Computed values

formula & symmetry & case & functional & remark & result & experiment \\
\hline
monoclinic Sc₂GeSiO₇ & Cm & - & DFT-PBE & - & density 3.718 g/cm³; mean distance to the nearest neighbour 1.764 Å; lattice constant a 6.559 Å; lattice constant b 8.691 Å; lattice constant c 4.863 Å; β of the conventional cell 102.8 ° & - \\
Cu2In2HfSnO8 & Imm2 & - & DFT-r2SCAN & - & net moment 0.0 μB per atom & - \\
orthorhombic TiCuAl₂ & Imm2 & +4.5% [010] uniaxial strain & SevenNet-0 (machine-learned potential) & - & energy relative to the unstrained cell 3.908 meV/atom; uniaxial stress, positive in tension 1.939 GPa & - \\
anatase TiO2 & I41/amd & +1.5% biaxial strain in the (001) plane & GW (G0W0 from PBEsol) & - & theoretical smallest direct gap 3.955 eV & unstrained TiO2 (anatase, I41/amd): smallest direct gap 3.98 eV (experiment quoted from earlier work) \\
monoclinic GeSi₂N₄ & Pm & under an applied pressure of 4.5 GPa & DFT (LDA) & - & mean electron mass 0.54 electron masses & - \\
orthorhombic Au₃Ag₂In₂Sn₂ & Imm2 & - & PW91 & - & density of states within about 0.2 eV of the Fermi level 0.357 states/eV per atom & - \\
β-tridymite SiO₂ & - & +0.8% (101̄0) biaxial strain & DFT-PBE & - & energy relative to the unstrained cell 1.468 meV/atom; mean in-plane stress, positive in tension 1.777 GPa & - \\
vacancy-ordered double perovskite Rb₂SnBr₆ & Fm3̄m & - & DFT-PBEsol & doubtful & hole mass (harmonic mean over directions) 1.293 m_e & - \\
cubic ZrSc₃N₄ & Pm3̄m & - & DFT-PBEsol & - & lowest optical phonon at the zone centre (negative if imaginary) 237.6 cm⁻¹ & - \\
Sc3Al2N5 & C2/m & - & DFT-PBEsol & - & energy of formation -1.7 eV per atom & - \\
hexagonal NbSn₃Se₈ & P6̄m2 & +2.4% [112̄0] uniaxial strain & PBE+D3(BJ) & - & density of states within about 0.4 eV of the Fermi level 0.467 states/eV per atom; energy relative to the unstrained cell -0.109 meV/atom; uniaxial stress, positive in tension 0.749 GPa & - \\
tetragonal FeCo₂ & I4/mmm & - & CHGNet 0.3.0 (machine-learned potential) & doubtful: it relaxed to a cell whose proportions differ from the given one's by over 8%; without LO-TO splitting & top optical phonon 152 cm⁻¹ & - \\
monoclinic HfMoS₄ & P2/m & - & PBE+D3(BJ) & - & mean distance from the Mo site to its 6 nearest neighbours 2.439 Å & - \\
orthorhombic BaTiO₃ & - & +1.2% (001) biaxial strain & PET-MAD-S 1.6 (machine-learned potential) & - & energy relative to the unstrained cell 3.757 meV/atom; mean in-plane stress, positive in tension 3.741 GPa & - \\
monoclinic WGe₂SiO₈ & C2 & - & DFT-PBE & - & theoretical smallest direct gap 1.573 eV & - \\
trigonal ZnB₂I₈ & P3̄m1 & - & PBE+D3(BJ) & - & volume 38 Å³ per atom & - \\